DFT results

DFT (PBEsol) run on Hf2AlSi2 (Immm) finished: lowest Γ-point phonon frequency excluding acoustic modes (imaginary reported as negative) = 91.97 1/cm, electron-phonon mass enhancement parameter λ = 0.379, 300 K electron mean free path = 7.466 nm
WC run on LaNiCuSi2 (I-4m2) finished: computed bandgap energy = 0.00 eV
WC run on lutetium disilicide (LuSi2) (I4_1/amd) finished: volume per atom = 18.0 Å³/atom; vs lab value: LuSi2 (P6/mmm): volume 16.44 Å³/atom (diffraction)
r2SCAN meta-GGA run on Mg5PdZn (P4/mmm) finished: computed bandgap energy = 0.00 eV
HISS run on Rb3CrO3F3 (R3), lattice fixed to that of Rb3MoO3F3 finished: lowest Γ-point phonon frequency excluding acoustic modes (imaginary reported as negative) = 62.71 1/cm
HSE06 hybrid DFT run on In2Ga2PAs3 (P3m1), at 6 GPa finished: ΔV/V_0 = -7.438 %
DFT (PBEsol) run on Co2CuAl5 (Pm) finished: lowest Γ-point phonon frequency excluding acoustic modes (imaginary reported as negative) = 100.4 1/cm, electron-phonon mass enhancement parameter λ = 0.230, 300 K electron mean free path = 9.408 nm
MACE-MPA-0 (machine-learned potential) run on HfSi2GeS8 (Cmm2) finished: volume per atom = 19.7 Å³/atom
DFT (PBEsol) run on LuNbO4 (C2/m) finished: enthalpy of formation = -3.13 eV per atom
DFT (PBEsol) run on CrCo3 (Pm-3m) (remark: doubtful: the cells may be in different spin or electronic states, so their differences needn't come from the stated change) finished: density of states within about 0.4 eV of the Fermi energy = 1.260 states/eV per atom, max. Γ phonon freq. (computed cell) = 314.9 1/cm
r2SCAN meta-GGA run on IrPt3 (Pmmm) finished: ρ = 21.43 g/cm³, mean NN distance = 2.740 angstrom, length of lattice vector a = 2.784 angstrom, unit-cell parameter b = 3.895 angstrom, cell parameter along the c axis = 5.557 angstrom, average distance from the Ir site to its 12 nearest neighbors = 2.762 angstrom
DFT (PBEsol) run on Sc4P3Se (I4/mmm) finished: lowest Γ-point phonon frequency excluding acoustic modes (imaginary reported as negative) = 122.0 1/cm, ρ_ph(300 K) in the ab plane = 13.89 μΩ-cm, phonon-limited resistivity along the c axis at room temperature = 15.49 μΩ-cm, electron-phonon mass enhancement parameter λ = 0.178, 300 K electron mean free path = 15.53 nm
SCAN+rVV10 run on beryllium (Be) (P6_3/mmc), under +5.4% shear between [0001] and [11-20] finished: density of states within about 0.2 eV of the Fermi energy = 0.064 states/eV per atom, direction-averaged ω_p = 5.850 eV, direction-averaged ρλ = 19.01 10⁻¹⁶ Ω m², strain energy = 13.04 meV atom⁻¹, shearing stress = 9.746 GPa
HSE06 hybrid DFT run on MgSc3Mn2 (P4/mmm) (remark: doubtful: it relaxed to a cell whose proportions differ from the given one's by over 8%) finished: lowest Γ-point phonon frequency excluding acoustic modes (imaginary reported as negative) = 110.0 1/cm
DFT (PBEsol) run on TiNbPtAl3 (Amm2) finished: density of states within about 0.2 eV of the Fermi energy = 0.574 states/eV per atom, G_VRH = 82.56 GPa, Young's modulus E in the Hill approximation = 210.3 GPa, isotropic Poisson ratio (VRH) = 0.274, longitudinal sound velocity v_l (polycrystalline) = 5.948 km/s, polycrystalline transverse sound velocity = 3.321 km/s
r2SCAN meta-GGA run on Pd5CdP (P4/mmm) finished: density of states within about 0.2 eV of the Fermi energy = 0.315 states/eV per atom